Simulation summary

Compound, Symmetry, System, Method, Remark, Result, lab value
LaTiO2S, P4/mmm, P = 8 GPa, DFT (PBE), -, cell volume per atom 14.5 A^3/atom, -
IrSe2, P42/mnm, -, DFT (PBE), -, density ρ 9.109 g/cm3; mean nearest-neighbour (NN) spacing 2.482 Å; cell parameter a 5.691 Å; unit-cell parameter c 3.942 Å; average distance from the Se site to its 3 nearest neighbors 2.496 Å, -
zinc-blende BP, F-43m, -2% uniaxial strain along [110], HSE06@PBE, -, computed band gap Eg 1.76 eV, unstrained BP (F-43m): band gap = 2.1 eV
SrPd2As2, I4/mmm, -, DFT (LDA), -, cell volume per atom 19.0 A^3/atom, -
Mo3TaS8, P-6m2, -, PBE+D3(BJ), -, E_f -1.03 eV per atom, -
A15 Ta3Si, Pm-3n, -3% uniaxial strain along [110], PET-OMat-S (machine-learned potential), -, strain energy per atom 10.58 meV per atom; uniaxial stress σ (positive in tension) -6.873 GPa, -
HfZr2TiO8, P-4m2, P = 4 GPa, PET-MAD-S 1.6 (machine-learned potential), -, cell volume per atom 10.7 A^3/atom, -
MgHgZn2O4, Pm, -, DFT (PBEsol), -, E_f -1.45 eV per atom, -
GaS, -, sheet, PET-OMat-S+D3(BJ) (machine-learned potential), -, mean 2D Young's modulus 79.47 N/m, -
LiAgCl2, P4/mmm, -, optB88-vdW, doubtful, harmonic average of the effective mass of holes over crystal directions 0.981 m_e, -
WTiSi4, C2/m, -, DFT (PBE), -, computed band gap Eg 0.00 eV, -
ordered CdS0.5Se0.5, P-4m2, -, revPBE+D3(BJ), -, bulk modulus K 54 GPa, -
LuPtNiSi2, I4mm, -, SCAN, -, computed band gap Eg 0.00 eV, -
TiMoAl6, C2/m, -, EAM (force field), doubtful: it relaxed to a cell whose proportions differ from the given one's by over 8%, GH 20.79 GPa; aggregate Young's modulus Y (VRH) 54.92 GPa; Poisson's ratio (Voigt–Reuss–Hill average) 0.321; polycrystalline longitudinal sound velocity 4.592 km/s; transverse sound velocity vt of the polycrystalline aggregate 2.360 km/s; Debye temperature from elastic wave velocities 306.1 K, -
CaHf2Pb2, P4/nmm, -, DFT (PBEsol), -, mean density of states in a window of roughly ±0.2 eV centred on EF 1.122 states/eV per atom, -
MgGaAlO4, Imma, -, DFT (PBEsol), -, harmonic average of the effective mass of holes over crystal directions 1.624 m_e, -
ScNbFe4, P-6m2, -, PET-OMat-S (machine-learned potential), -, E_f -0.19 eV per atom, -
MoFeCo3Cu3, P-4m2, -, DFT (PBEsol), -, cell parameter a 3.541 Å; unit-cell parameter c 7.211 Å; density ρ 9.535 g/cm3; mean nearest-neighbour (NN) spacing 2.495 Å, -
Sb2Se2Te, -, "sheet, in-plane εxx = εyy = +0.75%", DFT (r2SCAN), -, electron effective mass 0.14 m_e, -
Rb2CuAsCl6, P-3m1, -, PET-OMat-S (machine-learned potential), -, cell volume per atom 27.8 A^3/atom, -
GaAl2N3, Cmc21, -, PBE0@PBE, -, computed smallest valence-to-conduction band gap at the same k-point 5.420 eV, "GaAl2N3 (alloy, P63mc): band gap = 4.87 eV (film, optical transmittance and reflectance)"
TiSnS4, P-3m1, biaxially strained by +0.8% in the (0001) plane, SevenNet-0+D3(BJ) (machine-learned potential), -, strain energy per atom 1.221 meV per atom; direction-averaged in-plane stress σip (positive for tension) 1.190 GPa, -
NiAuSn2, P-3m1, -, PET-OMat-S (machine-learned potential), -, E_f -0.23 eV per atom, -
columbite TiO2, -, -, SevenNet-0 (machine-learned potential), -, cell volume per atom 10.5 A^3/atom, TiO2 (P42/mnm): volume = 10.40 Å³/atom (diffraction)
SnSb2Se2Te2, -, "sheet, uniaxial Δa/a0 = +1.6%, with a the shortest lattice vector", DFT (PBE), doubtful, EA 4.47 eV, -
H2Mg2SiO5, Imm2, "(001) biaxial strain, ε∥ = +2%, ε⊥ = 0", DFT (r2SCAN), -, computed band gap Eg 4.91 eV, -
SrN2, I4/mmm, keeping the CaN2 lattice, DFT (PBE), -, mean density of states in a window of roughly ±0.2 eV centred on EF 0.438 states/eV per atom; mean carrier speed at the Fermi energy 5.909 10⁵ m/s, -
ordered Sn0.5Ge0.5, Imm2, uniaxially strained by +1.2% along [010], DFT (r2SCAN), -, cell parameter a 4.320 Å; b lattice parameter 4.386 Å; unit-cell parameter c 18.38 Å; density ρ 5.474 g/cm3; mean nearest-neighbour (NN) spacing 2.621 Å; shortest Sn–neighbor distance in the first coordination shell 2.654 Å, -
SnWO5, Pm, +2.25% biaxial strain in the (010) plane, DFT (r2SCAN), doubtful, strain energy per atom 12.28 meV per atom, -
HgZnSe2, P3m1, -, DFT (PBEsol), without LO-TO splitting, highest optical phonon frequency at Γ 207 cm⁻¹, -
ordered Sn0.5Ge0.5O2, Cmmm, uniaxially strained by +1.5% along [001], rigid-ion Morse (force field), -, lowest zone-center optical phonon frequency (negative if imaginary) 145.5 cm⁻¹, -
FeZnTe2, R3m, -, DFT (r2SCAN), not the ground state, DOS at the Fermi level 1.476 states/eV per atom; mean carrier speed at the Fermi energy 1.240 10⁵ m/s; spin polarization near EF -85.28 %; maximum site-projected spin moment 3.188 Bohr magnetons, -